Computed values

DFT (PBEsol) run on KAs2 in Fd-3m finished: K0 = 48 GPa
DFT (PBEsol) run on Pb2TiSiO6 in P4/mmm finished: K0 = 197 GPa
DFT-LDA run on α-germanium telluride finished: K0 = 48 GPa; vs expt.: bulk modulus 38.7 GPa (rhombohedral, ceramic, 300 K, derived from ultrasonic sound velocities)
PET-MAD-S 1.6 (machine-learned potential) run on TaMo5N6 in C2/m finished: K0 = 282 GPa